First-principles data

Crystal; Space group; System; measured; Method; Result
Ti2InN; R-3m; -; -; HSE03; volume 14 Å3/atom
monoclinic Ga2O3; -; ε_[010] = +2%, uniaxial; unstrained Ga2O3 (C2/m): volume = 10.44 Å³/atom (273 K, diffraction); GFN1-xTB (tight binding); volume 11 Å3/atom
Hg3SSe2; No. 44; -; -; EV93; theoretical electronic band gap 0.0 eV
ordered PbSe0.75S1.25; No. 8; -; -; PET-OMat-S (machine-learned potential); "arithmetic mean of the Voigt and Reuss shear moduli 13.39 GPa; Hill Young's modulus EH 34.39 GPa; highest zone-center phonon frequency of the computed cell 247.9 cm^-1; ΔH_mix relative to PbS2 (Fd-3m) and PbSe2 (Fd-3m) 1.343 meV/atom; VRH Poisson's ratio 0.284; longitudinal wave speed cL in a polycrystal 2.721 km s⁻¹"